{"formula": "BaAl2S2Se2", "sg": "Cccm, #66", "case": "substitutional As impurity at the S site (As(S)), 1 out of 8", "xc": "r2SCAN meta-GGA", "calculated max. energy gap near EF [eV]": 2.198, "calculated ε(lowest unoccupied) − ε(highest occupied) [eV]": 0.629}
{"formula": "rock-salt ZnO", "sg": "Fm-3m", "case": "Zr substituting for Zn, 1 in 27", "xc": "optB88-vdW", "calculated max. energy gap near EF [eV]": 0.983, "calculated ε(lowest unoccupied) − ε(highest occupied) [eV]": 0.000, "measured": "undoped ZnO (adamantine, P63mc): band gap 3.3 eV (300 K)"}
{"formula": "TlAsSe3", "sg": "P2_1, #4", "xc": "HSEsol", "calculated max. energy gap near EF [eV]": 1.651, "calculated ε(lowest unoccupied) − ε(highest occupied) [eV]": 1.651}
{"formula": "ZrMoO4", "sg": "I4_1/amd, #141", "case": "substitutional Hf impurity at the Zr site (Hf(Zr)), 1 out of 4", "xc": "HSE06 hybrid DFT", "calculated max. energy gap near EF [eV]": 2.970, "calculated ε(lowest unoccupied) − ε(highest occupied) [eV]": 2.970, "cell spin magnetic moment [μB]": 8, "maximum atom-resolved spin moment [μB]": 1.454}
{"formula": "In6GaN7", "sg": "R-3, #148", "case": "neutral In monovacancy (V(In)), 28 atoms/cell", "xc": "r²SCAN+D4+SOC", "calculated max. energy gap near EF [eV]": 0.864, "calculated ε(lowest unoccupied) − ε(highest occupied) [eV]": 0.000}
{"formula": "Ga2Al4N3P3", "sg": "Cm, #8", "xc": "r²SCAN+rVV10", "calculated max. energy gap near EF [eV]": 0.573, "calculated ε(lowest unoccupied) − ε(highest occupied) [eV]": 0.573}
{"formula": "ZrSiC2", "sg": "P3m1, #156", "case": "neutral C monovacancy (V(C)) (4-fold site), 36 atoms/cell", "xc": "HSE06 hybrid DFT", "remark": "doubtful: the moment doesn't fit the electron count, so bands are partly filled on this k-mesh", "calculated max. energy gap near EF [eV]": 0.442, "calculated ε(lowest unoccupied) − ε(highest occupied) [eV]": 0.000, "cell spin magnetic moment [μB]": 1, "maximum atom-resolved spin moment [μB]": 0.109}
{"formula": "Pb4Cd2SnTe7", "sg": "Cm", "xc": "HSE06 hybrid DFT", "calculated max. energy gap near EF [eV]": 0.484, "calculated ε(lowest unoccupied) − ε(highest occupied) [eV]": 0.484}
{"formula": "HgZn2Te3", "sg": "Cm, #8", "case": "substitutional Cl impurity at the Te site (Cl(Te)) (site 1 of 6), 1 out of 18", "xc": "SCAN+rVV10", "calculated max. energy gap near EF [eV]": 0.530, "calculated ε(lowest unoccupied) − ε(highest occupied) [eV]": 0.000}
{"formula": "orthorhombic CuGeO3", "case": "substitutional Sb impurity at the Cu site (Sb(Cu)), 1 out of 8", "xc": "r²SCAN+D3(BJ)", "remark": "not the ground state", "calculated max. energy gap near EF [eV]": 0.891, "calculated ε(lowest unoccupied) − ε(highest occupied) [eV]": 0.000, "measured": "undoped CuGeO3 (Pmma): optical gap 3.5 eV (roughly, at an unstated temperature, from the absorption edge)"}
{"formula": "In2Ga3Al3Sb8", "sg": "P1", "case": "As substituting for Sb (site 6 of 8), 1 in 16", "xc": "HSE06 hybrid DFT", "calculated max. energy gap near EF [eV]": 0.663, "calculated ε(lowest unoccupied) − ε(highest occupied) [eV]": 0.663}
{"formula": "Mo2S2SeTe", "case": "2D form", "xc": "GW (G₀W₀@r²SCAN)", "calculated max. energy gap near EF [eV]": 2.218, "calculated ε(lowest unoccupied) − ε(highest occupied) [eV]": 2.218}
{"formula": "BaLaAlS4", "sg": "P21/m", "xc": "HISS", "calculated max. energy gap near EF [eV]": 3.046, "calculated ε(lowest unoccupied) − ε(highest occupied) [eV]": 3.046}
{"formula": "chalcopyrite AgGaS2", "sg": "I-42d", "case": "V substituting for Ag, 1 in 8", "xc": "r2SCAN meta-GGA", "calculated max. energy gap near EF [eV]": 1.002, "calculated ε(lowest unoccupied) − ε(highest occupied) [eV]": 0.000, "measured": "undoped AgGaS2 (I-42d): band gap 2.7 eV (300 K, thermal gap)"}
{"formula": "anatase TiO2", "sg": "I4_1/amd, #141", "case": "substitutional Pd impurity at the Ti site (Pd(Ti)), dopant: Pd, 5.56%", "xc": "GW (G₀W₀@r²SCAN)", "calculated max. energy gap near EF [eV]": 3.235, "calculated ε(lowest unoccupied) − ε(highest occupied) [eV]": 3.235, "measured": "undoped TiO2 (anatase, I41/amd): band gap 3.3 eV"}
{"formula": "YVO4", "sg": "I4_1/amd, #141", "case": "substitutional Nb impurity at the vanadium site (Nb(V)), 1 out of 6", "xc": "r2SCAN meta-GGA", "calculated max. energy gap near EF [eV]": 3.414, "calculated ε(lowest unoccupied) − ε(highest occupied) [eV]": 3.414, "measured": "undoped YVO4 (I41/amd): band gap 3.7 eV (phosphor host, Eu activated)"}
{"formula": "Ga9Al6P3As10Te2", "sg": "P1, #1", "case": "dopants close together", "xc": "HSE06 hybrid DFT", "calculated max. energy gap near EF [eV]": 1.681}
{"formula": "Hg3Zn2Te5", "sg": "C2", "case": "Cd substituting for Hg (site 2 of 2), 1 in 9", "xc": "PBE0", "calculated max. energy gap near EF [eV]": 1.406, "calculated ε(lowest unoccupied) − ε(highest occupied) [eV]": 1.406}
{"formula": "scheelite-type ScVO4", "sg": "I41/a", "case": "Ni substituting for V, 1 in 4", "xc": "r²SCAN+rVV10", "remark": "doubtful: this method may have relaxed the cell to another structure than the given one", "calculated max. energy gap near EF [eV]": 0.757, "calculated ε(lowest unoccupied) − ε(highest occupied) [eV]": 0.394, "measured": "undoped ScVO4 (I41/amd): optical gap 3.49 eV (77 K, lowest band of the luminescence excitation spectrum)"}
{"formula": "Rb3Mn2Br7", "sg": "I4/mmm, #139", "case": "neutral Br monovacancy (V(Br)) (site 1 of 3), 24 atoms/cell", "xc": "HSE06 hybrid DFT", "remark": "not the ground state; doubtful: the moment doesn't fit the electron count, so bands are partly filled on this k-mesh", "calculated max. energy gap near EF [eV]": 2.760, "calculated ε(lowest unoccupied) − ε(highest occupied) [eV]": 0.000, "cell spin magnetic moment [μB]": 19.75, "maximum atom-resolved spin moment [μB]": 4.540}
{"formula": "BaCrP2O7", "sg": "P-1, #2", "case": "neutral O monovacancy (V(O)) (site 3 of 7), 44 atoms/cell", "xc": "r2SCAN meta-GGA", "calculated max. energy gap near EF [eV]": 1.815, "calculated ε(lowest unoccupied) − ε(highest occupied) [eV]": 1.815}
{"formula": "A-type Y2O3", "sg": "P-3m1, #164", "case": "substitutional As impurity at the O site (As(O)) (4-fold site), dopant: As, 11.1%", "xc": "HSE06 hybrid DFT", "calculated max. energy gap near EF [eV]": 2.337, "calculated ε(lowest unoccupied) − ε(highest occupied) [eV]": 0.213, "cell spin magnetic moment [μB]": 1, "maximum atom-resolved spin moment [μB]": 0.309, "measured": "undoped Y2O3 (bixbyite, Ia-3): band gap 5.5 eV"}
{"formula": "Sb2Se2Te", "sg": "R-3m, #166", "case": "substitutional Si impurity at the Te site (Si(Te)), 1 out of 7", "xc": "r²SCAN+D3(BJ)", "calculated max. energy gap near EF [eV]": 0.417, "calculated ε(lowest unoccupied) − ε(highest occupied) [eV]": 0.000}
{"formula": "B2NP", "sg": "Pmc2_1, #26", "case": "substitutional S impurity at the P site (S(P)), 1 out of 16", "xc": "HSE06 hybrid DFT", "calculated max. energy gap near EF [eV]": 1.754, "calculated ε(lowest unoccupied) − ε(highest occupied) [eV]": 0.000}